Simulation summary

- gamma-InSe, -1.5% [1-100] uniaxial strain: HSE06+D3(BJ) computed energy band gap 1.25 eV; vs experimental value: unstrained InSe (rhombohedral, R3m): band gap 1.32 eV (indirect)
- TaNbAs4 (Cm): GAM computed energy band gap 0.00 eV
- cobalt chromium sulfide (Co2CrS4) (P-42m): DFT-LDA (remark: doubtful: it relaxed to a cell whose proportions differ from the given one's by over 8%) computed energy band gap 0.00 eV
- hexagonal Sb2Te (P-3m1), -0.8% [1-100] uniaxial strain: r²SCAN+D3(BJ) computed energy band gap 0.00 eV
- zinc tin fluoride (ZnSnF6) (R-3): vdW-DF computed energy band gap 3.70 eV
- CaTiO3 (R-3): HSE computed energy band gap 5.43 eV; vs experimental value: CaTiO3 (Pnma): band gap 3.24 eV (powder, diffuse reflectance)
- intermetallic BaIr2Cu (R3m), biaxial ε∥ = -2.4%, (0001) plane: r²SCAN+SOC computed energy band gap 0.00 eV
- SrH2PbO2BrCl (Cm): DD-r²SCANH computed energy band gap 5.64 eV
- RbZnSb (P-6m2), on the lattice of RbZnAs: GGA-PBEsol computed energy band gap 0.26 eV
- Sc4PdNi2Cu (R-3m), +0.5% biaxial strain in the (10-10) plane: HSE computed energy band gap 0.00 eV
- AgAlTe2 (P3m1): HSE03 computed energy band gap 0.39 eV; vs experimental value: AgAlTe2 (I-42d): band gap 2.3 eV
- Bi3In3S2Se2Te5 (Cm): DFT-LDA computed energy band gap 0.23 eV
- delafossite CuYO2 (R-3m), -2% [11-20] uniaxial strain: HSE computed energy band gap 3.86 eV; vs experimental value: unstrained CuYO2 (phase not stated): optical gap 3.5 eV
- SnCdAsSb (R3m), +3% [0001] uniaxial strain: PBEsol+D3(BJ) computed energy band gap 0.00 eV
- cadmium zinc selenide (CdZn3Se4) (R3m): RS-DDH computed energy band gap 1.93 eV; vs experimental value: CdZn3Se4 (alloy, F-43m): band gap 2.46 eV (film, 15 K, photoluminescence)
- intermetallic AlYZn4 (P6/mmm): HSE computed energy band gap 0.00 eV
- magnesium zinc oxide (Mg4ZnO5) (I4/m): DD-RSH-CAM computed energy band gap 7.06 eV
- magnesium cadmium oxide (Mg3CdO4) (Pmmm): HSE computed energy band gap 3.42 eV
- Ba8Sb3As (Amm2): GGA-PBEsol computed energy band gap 0.00 eV
- BaSiN2 (I-42d): RS-DDH computed energy band gap 3.50 eV; vs experimental value: BaSiN2 (Cmce): optical gap 4.1 eV (roughly, at an unstated temperature)
- indium aluminum phosphide (InAl3P4) (P3m1): B1WC computed energy band gap 2.24 eV
- intermetallic BaCaAu2Ag2 (P-3m1), 4 GPa: DFT-LDA computed energy band gap 0.00 eV
- Rh2LaB2N (I4/mmm): HSE computed energy band gap 0.00 eV
- intermetallic LaYPt2 (Amm2), biaxial ε∥ = -0.8%, (001) plane: HISS computed energy band gap 0.00 eV
- zinc cadmium sulfide (ZnCd3S4) (P-43m): r²SCAN+D4 computed energy band gap 1.77 eV
- Pb3SnSTeSe2 (Pmm2), +2% [100] uniaxial strain, lateral dimensions fixed: TASK computed energy band gap 1.04 eV
- intermetallic Ca2Pt5AuAl4 (Cmmm), -0.75% [001] uniaxial strain: HSE12 computed energy band gap 0.00 eV
- intermetallic MgCaAuAg (F-43m): MS0 computed energy band gap 0.00 eV
- aluminum nickel fluoride (AlNiF6) (R-3), keeping the CrNiF6 lattice: HSE computed energy band gap 3.10 eV
- Cd2Pb4SeS3Te2 (Cm): r²SCAN computed energy band gap 0.67 eV
- HgAg2GeTe4 (I-42m), biaxial ε∥ = +1%, (100) plane: optPBE-vdW computed energy band gap 0.00 eV
- intermetallic HfGaAl (Pmma): HSE computed energy band gap 0.00 eV